First-principles data

- hexagonal Ag₃Hg (P6₃/mmc, No. 194): r2SCAN meta-GGA V/N 18.3 Å³/atom
- orthorhombic Y₆CdIn₅ (Immm, No. 71): r2SCAN meta-GGA V/N 26.4 Å³/atom
- tetragonal In₂GeTe (I-42d, No. 122): r2SCAN meta-GGA V/N 32.7 Å³/atom
- Ca2V3O8 (C2/m): r²SCAN+U+rVV10 V/N 11.9 Å³/atom
- orthorhombic potassium strontium vanadate (P2₁2₁2₁, No. 19): r²SCAN+rVV10 V/N 15.1 Å³/atom [lab value: volume 15.72 Å³/atom (diffraction)]
- monoclinic Ba₂PbBiO₆ (C2/m, No. 12): r2SCAN meta-GGA V/N 16.2 Å³/atom
- monoclinic bismuth disulfide (C2/m, No. 12): r²SCAN+rVV10 V/N 24.0 Å³/atom
- orthorhombic YPt₄ (Imma, No. 74): DFT (PBEsol) V/N 16.7 Å³/atom
- orthorhombic Ba₃WN₄ (Pbca, No. 61): HSE06 hybrid DFT V/N 21.7 Å³/atom
- tetragonal Mn₄RuAl₅ (P4/m, No. 83): r2SCAN meta-GGA V/N 13.9 Å³/atom
- BaAuGa (P213): r2SCAN meta-GGA V/N 28.2 Å³/atom
- rhombohedral Sb₄Te₂Se (R-3m, No. 166): r²SCAN+rVV10 V/N 31.0 Å³/atom
- Pd7Se2 (P21/c): r2SCAN meta-GGA V/N 15.8 Å³/atom [lab value: volume 15.45 Å³/atom (diffraction)]
- monoclinic MgZn₂Se₃ (Cc, No. 9): r2SCAN meta-GGA V/N 23.9 Å³/atom
- orthorhombic Sc₇Rh₂Se₂ (Imm2, No. 44): r2SCAN meta-GGA V/N 20.2 Å³/atom
- tetragonal PbLa₂Te₄ (I-42d, No. 122): HSE06 hybrid DFT V/N 32.8 Å³/atom
- monoclinic Cu₂Ga₂Te₃Se (C2, No. 5): r²SCAN+rVV10 V/N 25.5 Å³/atom
- orthorhombic Mg₃ZnS₄ (Pmn2₁, No. 31): HSE06 hybrid DFT V/N 22.0 Å³/atom
- orthorhombic Ca₂AlGe₃ (Pnma, No. 62): r2SCAN meta-GGA V/N 22.9 Å³/atom
- tetragonal silver gallium telluride (I-42d, No. 122): r2SCAN meta-GGA V/N 30.7 Å³/atom [lab value: volume 29.51 Å³/atom (diffraction)]
- hexagonal Nd₃AgGeSe₇ (P6₃, No. 173): r2SCAN meta-GGA V/N 25.4 Å³/atom
- Pd2HfIn (Fm-3m): DFT-LDA V/N 16.7 Å³/atom
- Cs2Li2TiO4 (P-1): r2SCAN meta-GGA V/N 17.1 Å³/atom
- CaCu5-type LaNi5 (P6/mmm): r2SCAN meta-GGA V/N 14.0 Å³/atom [lab value: volume 14.42 Å³/atom (diffraction)]
- tetragonal Ba₃Fe₂O₆ (I4/mmm, No. 139): r2SCAN meta-GGA V/N 15.5 Å³/atom
- rhombohedral Mn₃Co₃Ga₂ (R3m, No. 160): r2SCAN meta-GGA V/N 12.1 Å³/atom
- Ag2SnSeS2 (Cc): HSE06 hybrid DFT V/N 25.9 Å³/atom
- hexagonal scandium monotelluride (P6₃/mmc, No. 194): r²SCAN+rVV10 V/N 25.1 Å³/atom [lab value: volume 24.71 Å³/atom (293 K, diffraction)]
- cubic RhSbS (P2₁3, No. 198): r2SCAN meta-GGA V/N 18.7 Å³/atom
- tetragonal Zr₃SiO₈ (I-42m, No. 121): DFT-LDA V/N 10.4 Å³/atom
- monoclinic PbDy₂Te₄ (P2/m, No. 10): HSE06 hybrid DFT V/N 35.8 Å³/atom
- pyrite-type CdSe2 (Pa-3): r2SCAN meta-GGA V/N 24.8 Å³/atom